Simulation summary

Hg2Zn4TeSSe4 (space group C2), +1.2% [100]/[010] shear strain by DFT-HSE06 -> calculated VBM–CBM gap 1.27 eV
NaAu2Cl3 (space group I4/mmm) by DFT-HSE06 (remark: doubtful: it relaxed to a cell whose proportions differ from the given one's by over 8%) -> E_f -0.62 eV/atom
beta-gallium(II) sulfide, +2.4% [1-100]/[0001] shear strain by r2SCAN+D3(BJ) (remark: without LO-TO splitting) -> ω_max(Γ) 367 1/cm [experiment: unstrained GaS (layered hexagonal, P63/mmc): highest zone-centre phonon = 359 cm⁻¹ (Raman spectroscopy)]
CuAg (space group P-6m2), in the unit cell of PdAg by DFT-PBEsol -> lowest optical-branch frequency at the BZ center (negative for an imaginary mode) 68.03 1/cm, phonon-limited basal-plane resistivity at 300 K 4.775 micro-ohm cm, c-axis electron-phonon resistivity at 300 K 5.229 micro-ohm cm, electron-phonon coupling parameter 0.317, electronic mean free path ℓ at 300 K 16.84 nm
ZnHfPtPd (space group F-43m), in the unit cell of MgHfPtPd by PBEsol+DMFT -> largest local d moment surviving at long times in the paramagnet 0.010 μB, maximum equal-time d-shell moment 0.729 μB, mass enhancement m*/m 1.006
Ba2PbF6 (space group Immm), (010) in-plane biaxial strain of +1.6% by DFT-PBEsol -> strain energy 2.986 meV atom⁻¹, ⟨σ∥⟩ (tension positive) 1.605 GPa
MnNi2Ga (space group P4/mmm), in the unit cell of MnIr2Ga by DFT-HSE06 -> total magnetic moment per atom 1.50 μB/atom [experiment: unstrained MnNi2Ga (Fm-3m): saturation moment per atom = 1.04 μB]
A15 Ta3Sn, -0.5% uniaxial strain parallel to [111] by DFT-r2SCAN -> lattice constant a 5.295 Å, volumetric mass density 14.80 g/cm³, average distance from each atom to its closest neighbor 2.725 Å, minimum distance from Sn to its nearest neighbors 2.956 Å, longest Sn bond length in the first coordination shell 2.964 Å [experiment: unstrained Ta3Sn (A15, Pm-3n): a = 5.276 Å]
MoO2I2 (space group C2/c), P = 6 GPa by rVV10 (remark: without LO-TO splitting) -> ω_max(Γ) 838 1/cm
zincblende beryllium selenide, P = 10 GPa by r2SCAN+D4 (remark: without LO-TO splitting) -> ω_max(Γ) 579 1/cm [experiment: BeSe (F-43m): highest zone-centre phonon = 501 cm⁻¹ (film, Raman scattering)]
FrLuS2 (space group P6_3/mmc) by r2SCAN+D3(BJ) -> static εr 11.7
CoPt2NiSi2 (space group R3m), +0.75% biaxial strain in the (0001) plane by SCAN+rVV10 -> electronic DOS in a window of about ±0.2 eV centered on the Fermi energy 0.338 states/eV per atom, strain energy 1.526 meV atom⁻¹, ⟨σ∥⟩ (tension positive) 2.164 GPa
Co4SnSi7 (space group P-43m) by LAK (remark: doubtful: it includes the strain energy of another functional's geometry) -> ΔE_mix vs. Fm-3m CoSi2 and Fm-3m CoSn2 97.00 meV atom⁻¹
Rb4GaBr5 (space group I4) by PET-OMat-S (machine-learned potential) -> incompressibility 11 GPa
MgTl2Se4 (space group P-42m), in the unit cell of MgIn2Se4 by HISS -> calculated VBM–CBM gap 1.38 eV
Te2Se (space group P63mc), at 3 GPa by r2SCAN+D3(BJ) -> calculated VBM–CBM gap 0.43 eV
Mo2Sn3Si (space group Fmm2) by DFT-PBEsol -> lowest optical-branch frequency at the BZ center (negative for an imaginary mode) 110.1 1/cm
gold(III) phosphate (AuPO4) (space group I-4) by MACE-MPA-0 (machine-learned potential) -> volume per atom 13.5 Å3/atom
MnFe3 (space group Pm-3m) by DFT (LDA) (remark: doubtful; without LO-TO splitting) -> ω_max(Γ) 216 1/cm
RbAu3Si (space group R3m), (11-20) in-plane biaxial strain of +1% by N12 (remark: without LO-TO splitting) -> ω_max(Γ) 285 1/cm
SrHfPd2 (space group P4/mmm) by DFT-r2SCAN -> volume per atom 21.7 Å3/atom
KSrSb (space group P4/nmm) by r2SCAN0 -> calculated Eg (direct) 2.768 eV, median optical transition energy 4.721 eV
Mg2Zn3S2Te3 (space group Imm2) by DD-r2SCANH -> calculated VBM–CBM gap 2.37 eV
TaCuGeSi (space group P4/nmm) by SevenNet-l3i5 (machine-learned potential) -> elastic stiffness constant C44 77.08 GPa, Hill-averaged Poisson ratio 0.337, polycrystalline longitudinal sound velocity 5.054 km/s, polycrystalline shear wave velocity 2.504 km/s, elastic-constant Debye temperature TD 341.9 K
Cs2NaLiSe2 (space group P-4m2) by DFT-PBEsol (remark: without LO-TO splitting) -> ω_max(Γ) 273 1/cm
CsBaSb (space group P4/nmm) by TASK -> effective mass of electrons 1.02 m_e
cristobalite-type aluminum phosphate (space group I-4), -3% biaxial strain parallel to (001), zero out-of-plane strain by DFT-HSE06 -> average distance from each atom to its closest neighbor 1.555 Å, minimum distance from P to its nearest neighbors 1.519 Å, longest P bond length in the first coordination shell 1.519 Å
magnesium selenide (MgSe) (space group P4_2/mnm) by SCAN -> volume per atom 27.1 Å3/atom
Rh2In3 (space group P-3m1), -0.8% uniaxial strain parallel to [0001] by DFT-PBEsol -> electronic DOS in a window of about ±0.2 eV centered on the Fermi energy 0.648 states/eV per atom, strain energy 0.749 meV atom⁻¹, σ (uniaxial, tension positive) -1.686 GPa
Ti2ZrAl6 (space group P6/mmm) by DFT-r2SCAN -> volumetric mass density 3.866 g/cm³, average distance from each atom to its closest neighbor 2.628 Å, lattice constant a 7.584 Å, c lattice constant 3.008 Å, average Ti-site bond length (14 nearest neighbors) 2.941 Å
Hf2MoN3 (space group Immm) by r2SCAN+SOC (remark: doubtful: it includes the strain energy of another functional's geometry) -> E_f -1.38 eV/atom
SrPt3Zn2 (space group P6/mmm) by SevenNet-0 (machine-learned potential) -> elastic stiffness constant C44 33.19 GPa, Hill-averaged Poisson ratio 0.365, polycrystalline longitudinal sound velocity 3.955 km/s, polycrystalline shear wave velocity 1.823 km/s, elastic-constant Debye temperature TD 230.3 K